Calculated properties

Sn3MgN4 (space group Pm-3m, cubic); r²SCAN; mean density of states in a window of roughly ±0.2 eV centred on EF: 0.191 states/eV per atom; isotropic shear modulus μ (Hill approximation): 97.80 GPa; E_VRH: 245.7 GPa; C11: 278.4 GPa; C12: 112.5 GPa; C44: 109.2 GPa
CuAu3 (space group I4/mmm, tetragonal); PBEsol; volume per atom: 15.7 Å³/atom; vs experiment: CuAu3 (Pm-3m): volume 17.07 Å³/atom (diffraction)
Bi2Yb4O (space group I4/mmm, tetragonal); PBEsol; bulk elastic modulus: 56 GPa
Al2Rh3Fe (space group P4/mmm, tetragonal), biaxially strained by -1.6% in the (001) plane; PET-OMat-S (machine-learned potential); energy relative to the unstrained structure: 5.028 meV atom⁻¹; avg. in-plane stress (+ = tension): -3.570 GPa
Mo2CdCaO8 (space group I-4, tetragonal); HSE06; me*: 1.22 mₑ
As4Se5 (space group P21/m, monoclinic); evGW@r2SCAN; computed bandgap energy: 2.53 eV
ZrO2 (space group Pca21), +3% biaxial strain in the (010) plane, other dimensions held; HSE06; mean nearest-neighbor separation: 2.063 angstrom; shortest bond length from O to its first coordination sphere: 2.042 angstrom; maximum first-shell O–neighbour separation r_max: 2.538 angstrom
Sc2Au2Zn3 (space group C2/m); LDA (remark: doubtful: it includes the strain energy of another functional's geometry); E_f: -0.53 eV/atom
Mg3SnSi2O8 (space group C2/m); r²SCAN; hole eff. mass (directional harmonic avg.): 2.409 mₑ
high-temperature cubic SnNi3; v2-sregTM; mean density of states in a window of roughly ±0.2 eV centred on EF: 0.704 states/eV per atom; average Fermi velocity: 4.650 10⁵ m/s
BaZrS4 (space group C2/c); HSE06; volume per atom: 30.2 Å³/atom
silicon diselenide (space group P-3m1, trigonal), biaxially strained by +2.25% in the (0001) plane; HSE06+D3; computed bandgap energy: 1.25 eV; vs experiment: unstrained SiSe2 (phase not stated): band gap 2.4 eV